Simulation summary

When Ti2Nb2GeSi [P4mm] is calculated with DFT-r2SCAN, the E_form is -0.6 eV/atom.
We ran DFT-PBEsol on Ga2In3As5 [Imm2] and found that its E_form is -0.2 eV/atom.
When YLa2Sc [P4/mmm] is calculated with DFT-r2SCAN, the E_form is 0.1 eV/atom.
In experiments on IrGe (Pnma), the formation enthalpy is -66.21 kJ/mol, or -0.3431 eV/atom (direct synthesis calorimetry). When IrGe [Pnma] is calculated with PET-OMat-S (machine-learned potential), the E_form is -0.3 eV/atom.
When Cu4ZnS4Te [I-4] is calculated with MACE-MPA-0 (machine-learned potential), the E_form is -0.3 eV/atom.
When In4Ba3O9 [R-3] is calculated with AM05 (remark: doubtful: it includes the strain energy of another functional's geometry), the E_form is -2.0 eV/atom.
We ran SevenNet-l3i5+D3(BJ) (machine-learned potential) on AgRbO2 [Pmmm] and found that its E_form is -0.7 eV/atom.
When CsRbMg2As2 [P4mm] is calculated with DFT-PBEsol, the E_form is -0.7 eV/atom.
When Ti4Ru [I4/m] is calculated with MACE-MPA-0 (machine-learned potential), the E_form is -0.3 eV/atom.
When Al2Ca2Se5 [P-3m1] is calculated with r²SCAN+rVV10 (remark: doubtful: it includes the strain energy of another functional's geometry), the E_form is -1.5 eV/atom.
When AlAuV [P63/mmc] is calculated with DFT-HSE06 (remark: not the ground state), the E_form is -0.5 eV/atom.
When Cu2Ru2LaC [P4/mmm] is calculated with PET-OMAD-S (machine-learned potential), the E_form is -0.1 eV/atom.
When ZrCdNAs [R-3m] is calculated with DFT-r2SCAN, the E_form is -0.9 eV/atom.
When Na4Be4AsP3 [Imm2] is calculated with DFT-HSE06, the E_form is -0.5 eV/atom.
When MoYN3 [Cmcm] is calculated with r²SCAN+SOC, the E_form is -1.1 eV/atom.
We ran r²SCAN+D3(BJ) on Ga4PAs3 [Pm] (remark: doubtful: it includes the strain energy of another functional's geometry) and found that its E_form is -0.4 eV/atom.
When W2NbC2 [R-3m] is calculated with RPA@r²SCAN, the E_form is -0.3 eV/atom.
When Al2SiS [I-42d] is calculated with AM05 (remark: doubtful: it includes the strain energy of another functional's geometry), the E_form is -0.3 eV/atom.
When Zn2GeSiSbAs3 [P1] is calculated with DFT-HSE06, the E_form is -0.2 eV/atom.
We ran mBEEF on CdSiS3 [R-3] and found that its E_form is -0.5 eV/atom.
We ran MACE-MPA-0+D3(BJ) (machine-learned potential) on SnMg2GeO6 [C2/m] and found that its E_form is -2.2 eV/atom.
When TlNbO3 (thallium metaniobate) [R3m] is calculated with r²SCAN+D3(BJ), the E_form is -2.3 eV/atom.
When In2CS [P-4m2] is calculated with PET-OMAD-S+D3(BJ) (machine-learned potential), the E_form is 0.2 eV/atom.
We ran DFT-HSE06 on Al2Ga2NP3 [C2] and found that its E_form is -0.6 eV/atom.
We ran DFT-HSE06 on AlInB2P4 [Pmm2] and found that its E_form is -0.2 eV/atom.
When B5N3Sb2 [Imm2] is calculated with DFT-r2SCAN, the E_form is 0.0 eV/atom.
We ran DFT-HSE06 on Mo2Si2C [P63/mmc] (remark: doubtful: it includes the strain energy of another functional's geometry) and found that its E_form is 0.0 eV/atom.
We ran r²SCAN+SOC on Tl3TeCl [C2/m] (remark: doubtful: it includes the strain energy of another functional's geometry) and found that its E_form is -0.6 eV/atom.
When HgKCsSe2 [I-4m2] is calculated with MS1, the E_form is -0.8 eV/atom.
We ran PET-OMat-S (machine-learned potential) on SnHgAg2Se2Te2 [Fmm2] and found that its E_form is -0.2 eV/atom.
We ran DFT-HSE06 on Mg3HgS3Se [R3m] and found that its E_form is -1.2 eV/atom.
We ran DFT-HSE06 on MoWNb2 [Fm-3m] and found that its E_form is -0.1 eV/atom.